DFT results

r2SCAN meta-GGA run on rhombohedral Na4BeAs2 (R-3m, rhombohedral) finished: formation enthalpy = -0.53 eV per atom
MACE-MPA-0 (machine-learned potential) run on tetragonal LiBa4AuC2O10 (I-42m, tetragonal) finished: mean atomic volume = 15.1 Å^3/atom
r2SCAN meta-GGA run on cubic CaMgGe (F-43m, cubic) finished: directionally averaged hole effective mass (harmonic mean) = 0.995 m0
DFT (PBEsol) run on trigonal MgBeZn2Te4 (P3m1, trigonal) finished: ε_s = 9.8
r2SCAN+D3(BJ) run on triclinic As4Se7 (P-1, triclinic) finished: ρ_calc = 4.874 g cm⁻³, mean nearest-neighbour (NN) spacing = 2.437 Å, a = 7.854 Å, unit-cell parameter b = 9.089 Å, c-axis length = 9.126 Å, first-shell ⟨d⟩ at the Se site = 2.518 Å
r2SCAN meta-GGA run on BaCa2Br6 (P-31m) finished: mean atomic volume = 37.0 Å^3/atom
HSE03 run on trigonal Al6PAs5 (P3m1, trigonal), in the unit cell of Ga6PAs5 finished: computed bandgap = 2.16 eV
PET-OMat-S (machine-learned potential) run on tetragonal Mo2PtNi (I4/mmm, tetragonal) finished: modulus of rigidity (Hill average) = 100.6 GPa, Young's modulus (Voigt–Reuss–Hill average) = 265.4 GPa, elastic modulus C11 = 310.1 GPa, elastic modulus C12 = 231.7 GPa, elastic modulus C13 = 189.7 GPa, elastic modulus C33 = 356.0 GPa
MS2 run on tetragonal HfNiSi (I4/mmm, tetragonal) (remark: doubtful: it includes the strain energy of another functional's geometry) finished: formation enthalpy = -0.73 eV per atom
HSE06 hybrid DFT run on InAl2BN4 (P-42m), +3% biaxial strain in the (001) plane finished: computed bandgap = 2.97 eV
SevenNet-l3i5 (machine-learned potential) run on tetragonal Ca2Sc2Si2O (I4/mmm, tetragonal) finished: mean atomic volume = 20.4 Å^3/atom
DFT (PBEsol) run on hexagonal SrCuSn (P63/mmc, hexagonal) finished: elastic modulus C33 = 43.60 GPa, elastic modulus C44 = 25.32 GPa, Poisson's ratio (Voigt–Reuss–Hill average) = 0.318, longitudinal sound velocity v_l (polycrystalline) = 3.590 km s⁻¹, aggregate shear-wave velocity V_S = 1.854 km s⁻¹, Debye characteristic temperature from elastic data = 207.8 K
MACE-MPA-0 (machine-learned potential) run on cubic TiOs2Ge (Fm-3m, cubic) finished: mean atomic volume = 14.3 Å^3/atom
r2SCAN meta-GGA run on zinc-blende BeS (F-43m), -0.5% biaxial strain in the (111) plane finished: computed direct band gap = 6.169 eV
r2SCAN meta-GGA run on hexagonal ZrPdP (P-62m, hexagonal) finished: mean atomic volume = 16.0 Å^3/atom
HISS run on tetragonal LaZnSn2 (P4/nmm, tetragonal) finished: lowest optical phonon frequency at Γ (imaginary shown as negative) = 56.53 cm^-1
DFT-LDA run on L21 Co2FeAl, (001)-plane biaxial strain: -2% finished: computed bandgap = 0.00 eV
DFT (PBEsol) run on orthorhombic NbWB2 (Pmc21, orthorhombic) finished: lowest optical phonon frequency at Γ (imaginary shown as negative) = 128.8 cm^-1, λ = 0.621, conduction-electron mean free path at 300 K = 5.863 nm
r2SCAN meta-GGA run on rhombohedral Sr2RuGa (R3m, rhombohedral), (0001)-plane biaxial strain: +0.75% (remark: without LO-TO splitting) finished: highest phonon wavenumber at q = 0 (without LO–TO splitting) = 236 cm^-1
DFT (PBEsol) run on monoclinic V5Ni (P2/m, monoclinic), +1.5% (001) biaxial strain, out-of-plane dimension fixed (remark: doubtful: it relaxed to a cell whose proportions differ from the given one's by over 8%) finished: DOS within ~0.2 eV of E_F = 1.265 states/eV per atom, total energy per atom referenced to zero strain = 7.813 meV per atom, avg. in-plane stress (+ = tension) = 6.324 GPa
SevenNet-l3i5 (machine-learned potential) run on orthorhombic ordered Sn0.6Si0.4 (Imm2, orthorhombic), uniaxially strained by +1% along [010] finished: total energy per atom referenced to zero strain = 0.508 meV per atom, uniaxial stress σ (positive in tension) = 0.561 GPa
DFT-LDA run on orthorhombic V2NiPt2Pd (Pmm2, orthorhombic) finished: DOS within ~0.4 eV of E_F = 0.815 states/eV per atom
DFT-LDA run on Ga4SnSb2Te (I-42m) finished: mean atomic volume = 28.2 Å^3/atom
r2SCAN+D3(BJ) run on β-GaS (P63/mmc), -1.5% uniaxial strain along [0001] finished: mean transverse strain ε_trans = 0.117 %
r2SCAN meta-GGA run on Ca4Sc6O13 (I-43m) finished: ε_s = 6.7
r2SCAN meta-GGA run on rhombohedral Li3AuCl4 (R3m, rhombohedral) (remark: doubtful) finished: directionally averaged hole effective mass (harmonic mean) = 4.549 m0
HSE06 hybrid DFT run on orthorhombic CsPSO2 (Immm, orthorhombic) (remark: doubtful: two programs disagree under PBEsol) finished: unit-cell parameter b = 8.517 Å
r2SCAN meta-GGA run on orthorhombic CaHN (Pnma, orthorhombic), in the unit cell of SrHN finished: lowest optical phonon frequency at Γ (imaginary shown as negative) = -57.90 cm^-1, direction-averaged optical dielectric constant = 4.189, mean long-wavelength refractive index = 2.047
DFT (PBEsol) run on tetragonal ordered ZnSe0.5Te0.5 (P4/mmm, tetragonal) finished: Debye characteristic temperature from elastic data = 272.9 K
r2SCAN+D3(BJ)-ATM run on Ga2Se3 (I41md), +2.4% biaxial strain in the (001) plane, other dimensions held finished: direction-averaged optical dielectric constant = 5.330, mean long-wavelength refractive index = 2.309, birefringence (n_e − n_o) = -0.088; vs expt.: unstrained Ga2Se3 (F-43m): refractive index 2.7 (Wemple-DiDomenico fit to the index from reflectance below the gap); unstrained Ga2Se3 (phase not stated): electronic permittivity 8.9
PET-OMat-S (machine-learned potential) run on HfMo2Si2C5 (R3m) finished: elastic modulus C44 = 20.87 GPa, Poisson's ratio (Voigt–Reuss–Hill average) = 0.375, longitudinal sound velocity v_l (polycrystalline) = 6.287 km s⁻¹, aggregate shear-wave velocity V_S = 2.810 km s⁻¹, Debye characteristic temperature from elastic data = 406.1 K
r2SCAN+SOC run on Sc2GaC MAX phase finished: mean atomic volume = 17.2 Å^3/atom